Task: estimate the r²SCAN+rVV10 result for GaSnBi in I4mm.
Answer: second-largest principal plasma energy ħω_p as a fraction of the largest 1, flat-surface solar absorptance 16 %, luminous transmittance in daylight (200 nm film) 0.00 %, Q_LSP (−ε′/ε″) at 555 nm 1.44, optical reflectivity at a wavelength of 555 nm 83 % and polarised reflectance contrast ΔR at 555 nm 7 points

Task: estimate the linear response in r²SCAN result for MgSc2S3 in P-3m1.
Answer: electron-phonon interaction constant λ 0.57

Q: What does r2SCAN give for MgCdSe2 in P-4m2?
A: The r2SCAN phonon thermal conductivity in the a direction at room temperature from Boltzmann transport theory is 8.04 W m-1 K-1, the BTE-calculated b-direction phonon thermal conductivity κ_ph at room temperature in r2SCAN is 8.04 W m-1 K-1, the phonon thermal conductivity along the c axis at room temperature from r2SCAN Boltzmann transport calculations is 6.70 W m-1 K-1, the Λ_50 at room temperature (phonon BTE, r2SCAN) is 85.6 nm, the κ_L (avg., isotopically pure, 300 K, r2SCAN-BTE) is 7.86 W m-1 K-1 and the r2SCAN four-phonon scattering fraction for heat-carrying modes at room temperature is 19.9 %.

Task: estimate the r2SCAN result for GaTaO4 in C2/m.
Answer: κ_L along the highest-κ direction at room temperature (r2SCAN, BTE) 11.42 W m-1 K-1

Q: What does HSE06 give for AgMg2AlS4 in I-42m?
A: The calculated lowest direct bandgap is 3.76 eV.

Q: What does r2SCAN give for the (213) surface of NiAl2 in I4/mmm (no spin)?
A: The surface energy is 1.8 J m⁻².

Task: estimate the r2SCAN result for TiNiSi-type MnNiGe.
Answer: largest local moment 3.53 μB, μ_0M_s 0.98 T, magnitude of the spin polarisation P at the Fermi energy 3 % and FM stabilisation energy against the most favourable competing order 6 meV per magnetic atom

Task: estimate the Boltzmann equation in r²SCAN+rVV10 result for HfSeS in P3m1.
Answer: fractional contribution of intermode tunnelling to κ_ph at room temperature from the phonon Boltzmann equation in r2SCAN 0.00 %, ratio of κ_L in the most conductive direction to that in the least conductive at room temperature (Boltzmann transport, r²SCAN) 6.10, minimum over directions of the lattice thermal conductivity κ_l at room temperature from r2SCAN Boltzmann transport 2.36 W m-1 K-1, average phonon linewidth-to-frequency ratio at room temperature from the Boltzmann transport equation with r2SCAN 3.10 % and average κ_lat (r2SCAN+vdW, 300 K) 10.4 W m-1 K-1

Task: estimate the r2SCAN result for the Sc2Ir6B (331) surface in Fm-3m.
Answer: surface energy 2.8 J m⁻²

Q: What does r²SCANh give for LN-type ZnSnO3?
A: The ΔE_f is -1.8 eV/atom.

Task: estimate the r²SCAN+U result for La2MgNiO6 in R-3.
Answer: ΔE_f -2.8 eV/atom

Q: What does r²SCAN0 give for MgSiO3 in Pbcn?
A: The net spin moment is 0.0 μB per atom.

Q: What does r²SCAN+U give for CuCr2O4 in I41/amd?
A: The mean free path at which the normalized cumulative κ_ph reaches 0.5 at room temperature in r²SCAN+U BTE calculations is 27.8 nm, the four-phonon contribution to the total scattering rate of heat-carrying phonons at room temperature (BTE, r2SCAN+U) is 10.3 % and the κ_L/κ_L,bulk for 50 nm grains at room temperature (r2SCAN+U) is 56.1 %.

Task: estimate the r2SCAN result for YGaTeO6 in P-31c.
Answer: r2SCAN phonon thermal conductivity in the a direction at room temperature from Boltzmann transport theory 11.61 W m-1 K-1, BTE-calculated b-direction phonon thermal conductivity κ_ph at room temperature in r2SCAN 11.61 W m-1 K-1, phonon thermal conductivity along the c axis at room temperature from r2SCAN Boltzmann transport calculations 9.14 W m-1 K-1, Λ_50 at room temperature (phonon BTE, r2SCAN) 54.4 nm, κ_L (avg., isotopically pure, 300 K, r2SCAN-BTE) 10.87 W m-1 K-1 and proportion of heat-carrying phonon scattering due to four-phonon interactions in an r2SCAN BTE calculation at room temperature 2.7 %

Task: estimate the r²SCAN, for one domain at 0 K result for Sr3MoO6 in Cmc21.
Answer: abs(d_33) 7.4 pC/N

Task: estimate the HSE06, with r²SCAN's spin-orbit correction result for Na4CdO3 in Cc.
Answer: calculated bandgap of the photodiode absorber 2.36 eV

Q: What does HSE06 give for MgHg2Se3 in Imm2?
A: The κ_lat (a axis, 300 K, HSE06 BTE) is 1.58 W m-1 K-1, the b-axis lattice thermal conductivity at room temperature (HSE06, phonon BTE) is 0.89 W m-1 K-1, the c-axis κ_l at room temperature obtained by solving the BTE at the HSE06 level is 1.17 W m-1 K-1, the phonon mean free path at 50% cumulative lattice thermal conductivity at room temperature (BTE, HSE06) is 50.7 nm, the mean lattice contribution to the thermal conductivity at room temperature with all elements monoisotopic (Boltzmann equation, HSE06) is 1.22 W m-1 K-1 and the four-phonon scattering rate normalized to the total rate for heat-carrying phonons at room temperature (BTE at the HSE06 level) is 32.0 %.

Task: estimate the r²SCAN+D4 result for LaBiO2I2 in P4mm.
Answer: theoretical density 6.79 g/cc and formation energy with respect to competing phases 21 meV per atom

Task: estimate the r2SCAN result for Hf2Nb2C3 in C2/m.
Answer: ρ_el-ph (T = 300 K, lowest-resistivity direction) 14.61 μΩ-cm

Experimentally, CdSnP2 (I-42d) has a band gap of 1.2 eV, a band gap of 1.17 eV and a density of 4.86 g/cm³ (chalcopyrite, from lattice constants).
Task: estimate the HSE06 result for chalcopyrite CdSnP2 in I-42d.
Answer: calculated lowest direct bandgap 1.17 eV, calculated SOC-corrected band gap 1.16 eV, theoretical density 4.77 g/cc and formation energy with respect to competing phases -17 meV per atom

Experimentally, YN (Fm-3m) has a density of 5.9 g/cm³ (cubic, theoretical density) and a cohesive energy of 1197 kJ/mol (heats of formation).
Q: What does r2SCAN give for rock salt YN in Fm-3m?
A: The theoretical density is 5.82 g/cc, the formation energy with respect to competing phases is -335 meV per atom and the atomization energy per atom is 6.42 eV/atom.

Task: estimate the HSE06 result for K2PdS2 in Immm.
Answer: net spin moment 0.0 μB per atom

Q: What does r²SCAN+rVV10 give for the (21-31) surface of In3AsS3 in R3m?
A: The surface energy is 0.4 J m⁻².

Task: estimate the r2SCAN result for ScNbNi2Ge2 in R3m.
Answer: volume 16 A^3/atom